Calculated properties

When spinel GeFe2O4 is calculated with PW91, the DOS within ~0.4 eV of E_F is 0.462 states/eV per atom, the spin polarisation near the Fermi level is -99.11 % and the largest single-site spin moment (m_max) is 3.604 μ_B. When it is measured, the ordered moment is 4.05 μB (for Fe, 1.8 K, neutron powder diffraction).